When magnesium zinc sulfide (Mg$_{3}$ZnS$_{4}$) [P-43m, #215] is calculated with HSE06, the volume is 22.0 Å³ per atom.

When manganese zirconium nitride (MnZr$_{2}$N$_{3}$) [Immm, #71] is calculated with r2SCAN, the volume is 11.1 Å³ per atom.

We ran r2SCAN on the Ti-Pb compound Ti$_{8}$Pb [I4/mmm, #139] and found that its volume is 18.0 Å³ per atom.

When inverse Heusler Fe$_{2}$NiGa is calculated with r2SCAN, the volume is 11.7 Å³ per atom. Measurements on Fe2NiGa (Fm-3m) find a volume of 12.07 Å³/atom (diffraction).

When the Gd-Zn compound Gd$_{6}$Zn$_{23}$ [Fm-3m, #225] is calculated with PBEsol, the volume is 16.9 Å³ per atom.

When Ag$_{3}$SbSe$_{2}$S$_{2}$ [C2, #5] is calculated with r2SCAN+rVV10, the volume is 24.3 Å³ per atom.

When In$_{3}$Ge$_{2}$Se$_{6}$ [P312, #149] (no spin) is calculated with HSE06+D3, the volume is 27.9 Å³ per atom.

When the Co-Zn-Ga compound Co$_{4}$ZnGa$_{11}$ [P2/m, #10] is calculated with r2SCAN+rVV10, the volume is 15.1 Å³ per atom.